Computed values

TeO2 (C2), at 1.5 gigapascals by BEEF-vdW -> volume 16 Å³ per atom; vs measured: TeO2 (P41212) at ambient pressure: volume 14.66 Å³/atom (diffraction)
NbF4 (I4/mmm) by r²SCAN+rVV10 -> volume 13 Å³ per atom
ordered Hf0.25Ti0.25Zr0.5S1.5Se0.5 (Cm) by optPBE-vdW (remark: doubtful: the cell and its end members may not have kept one structure) -> energy of mixing from HfZrS3Se and TiZrS3Se in the Pm structure 3.755 meV/atom
TiNbVW (F-43m) by r²SCAN+D3(BJ) -> density of states within about 0.2 eV of the Fermi level 1.577 states/eV per atom, mean Fermi velocity 3.936 10⁵ m/s, Drude plasma energy (mean over directions) 7.034 eV, resistivity times mean free path, ρλ (mean over directions) 4.492 10⁻¹⁶ Ω m²
ordered Ge0.5Si0.5O2 (Cmmm), under biaxial strain of +0.8% in the (010) plane by rigid-ion Morse (force field) -> energy relative to the unstrained cell 2.420 meV/atom, mean in-plane stress, positive in tension 5.382 GPa
Ti4N (Pm-3m) by PBEsol -> volume 14 Å³ per atom
SrPt2B2N (I4/mmm), at 5 gigapascals by r²SCAN+SOC -> volume 13 Å³ per atom
CaLaCoCu (Amm2), on the lattice of CaLaIrCu by AM05 -> density of states within about 0.2 eV of the Fermi level 0.808 states/eV per atom, mean Fermi velocity 2.823 10⁵ m/s
NaAg3HfS4 (P-43m) by AM05 -> volume 25 Å³ per atom
ordered CuAlSe0.5S0.5Te (C2) by r²SCAN+D4 (remark: doubtful: it includes the strain energy of another functional's geometry) -> formation energy -0.6 eV per atom
YScSe2 (R3m) by PET-MAD-S 1.6 (machine-learned potential) -> formation energy -1.9 eV per atom
CdAl4P4Te (R3m) by r²SCAN+D4 -> hole mass (harmonic mean over directions) 0.409 m_e
Au3In (Pmmn), at 9 GPa by PBEsol (remark: without LO-TO splitting) -> highest zone-center phonon 179 cm⁻¹
Cd4ZnHgSe6 (P1) by HSE06 -> computed band gap 1.3 eV
Li2B (R-3m), in the unit cell of Mg2B by PBEsol -> resistivity from phonons at 300 K (in the basal plane) 9.950 μΩ cm, resistivity from phonons at 300 K (along c) 34.51 μΩ cm, electron-phonon coupling constant λ 0.386, electrons' mean free path at 300 K 12.54 nm
Bi3S3O2 (I4/mmm), +2.4% biaxial strain in the (001) plane, other dimensions held by r²SCAN+D3(BJ) (remark: without LO-TO splitting) -> highest zone-center phonon 515 cm⁻¹
Ge2Te5 (C2/m), in the unit cell of Sn2Te5 by evGW0@r²SCAN -> computed smallest direct gap 1.117 eV
AgAlSnTeS3 (P1) by LDA (remark: doubtful: it includes the strain energy of another functional's geometry) -> formation energy -0.5 eV per atom
BaCu2GeS4 (P3121), (0001) plane strained biaxially by +1.6%, remaining dimensions unchanged by HSE06 -> computed smallest direct gap 2.300 eV; vs measured: unstrained BaCu2GeS4 (P3121): band gap 2.49 eV (UV-vis diffuse reflectance)
SrAgSCl (P4/nmm), +2.4% strain applied along the [001] axis by PBEsol -> lowest optical phonon at the zone centre (negative if imaginary) 42.75 cm⁻¹
PdIn2 (Fm-3m) by BEEF-vdW -> elastic constant C44 21.03 GPa, Drude plasma energy (mean over directions) 7.366 eV, resistivity times mean free path, ρλ (mean over directions) 9.976 10⁻¹⁶ Ω m², Poisson's ratio (Hill average) 0.346, longitudinal speed of sound in a polycrystal 3.310 km/s, transverse speed of sound in a polycrystal 1.605 km/s
TaRu5 (P4/mmm) by HSE06 -> density of states within about 0.2 eV of the Fermi level 0.770 states/eV per atom
CaMg2H6 (P4/mmm), under biaxial strain of +1.6% in the (110) plane by r²SCAN+D3(BJ)-ATM (remark: without LO-TO splitting) -> highest zone-center phonon 1715 cm⁻¹
ZrPd6Sb (P4/mmm) by r²SCAN -> computed band gap 0.0 eV